First-principles data

1. W₂As₃ [C2/m]: r2SCAN average volume per atom 17.5 Å^3/atom
2. Ir₄CuGa₃ [I4/mmm]: r2SCAN average volume per atom 13.5 Å^3/atom
3. Fe₁₅O₁₆ [P-1]: r2SCAN+U average volume per atom 10.5 Å^3/atom
4. ordered Hf₀.₂₅Ti₀.₇₅C [R-3m]: r2SCAN average volume per atom 10.7 Å^3/atom
5. Cu₂InGaS₄ [I-42m]: r2SCAN+rVV10 average volume per atom 19.6 Å^3/atom
6. RbSc2F7 [Cmmm]: r2SCAN+rVV10 average volume per atom 14.1 Å^3/atom
7. CoGeO3 [C2/c]: r2SCAN average volume per atom 11.0 Å^3/atom; vs measured: volume 11.11 Å³/atom (diffraction)
8. Ac₆PtTe₅ [C2/m]: vdW-DF-cx average volume per atom 35.6 Å^3/atom
9. Sr₂CuSi [R3m]: r2SCAN average volume per atom 31.9 Å^3/atom
10. SrCd₂As₂ [P-3m1]: r2SCAN+rVV10 average volume per atom 25.4 Å^3/atom
11. CsLiY₂S₄ [Cmcm]: r2SCAN+rVV10 average volume per atom 24.5 Å^3/atom
12. Cr3Al [R-3m]: r2SCAN average volume per atom 13.3 Å^3/atom
13. Y(CO₃)₂ [I-42d]: r2SCAN average volume per atom 11.5 Å^3/atom
14. Mn₂Fe₃ [C2/c]: r2SCAN average volume per atom 13.3 Å^3/atom
15. Li₂Fe₂Si₃O₁₀ [P1]: r2SCAN+U average volume per atom 12.4 Å^3/atom
16. pyrochlore In₂Ir₂O₇: r2SCAN average volume per atom 11.4 Å^3/atom
17. AgNi₃O₂F₆ [P2/m]: r2SCAN+U average volume per atom 11.5 Å^3/atom
18. Ca3Bi2Te6 [R-3m]: r2SCAN+U average volume per atom 34.5 Å^3/atom
19. PbZrO₄ [P2₁2₁2]: r2SCANh average volume per atom 12.7 Å^3/atom
20. Pb₃SnTe₄ [R-3m]: r2SCAN+rVV10 average volume per atom 33.6 Å^3/atom
21. Co₂GeP [P2₁/c]: r2SCAN average volume per atom 11.9 Å^3/atom
22. Sr₂MgTeO₆ [C2/m]: r2SCAN average volume per atom 12.4 Å^3/atom
23. CuTaO3 [C2/m]: r2SCAN+U average volume per atom 13.8 Å^3/atom
24. antifluorite Na₂Te: r2SCAN+rVV10 average volume per atom 31.6 Å^3/atom; vs measured: volume 32.60 Å³/atom (diffraction)
25. MnCo₂Ga₃ [P4/mmm]: r2SCAN average volume per atom 12.4 Å^3/atom
26. La₂PbTe [P4/mmm]: r2SCAN+rVV10 average volume per atom 34.9 Å^3/atom
27. Fe₃(SO₄)₄·2H₂O [P2₁/c]: r2SCAN+U average volume per atom 10.7 Å^3/atom; vs measured: volume 10.63 Å³/atom (diffraction)
28. TaMnAl [Imma]: r2SCAN average volume per atom 15.0 Å^3/atom
29. WRu₅Si₄ [R-3m]: r2SCAN average volume per atom 13.0 Å^3/atom
30. NaInSe2 [R-3m]: r2SCAN average volume per atom 24.1 Å^3/atom; vs measured: volume 23.79 Å³/atom (diffraction)
31. Zr₃Co₈In [P3m1]: r2SCAN average volume per atom 13.9 Å^3/atom
32. Ag₆VF₁₂ [R-3]: r2SCAN average volume per atom 15.0 Å^3/atom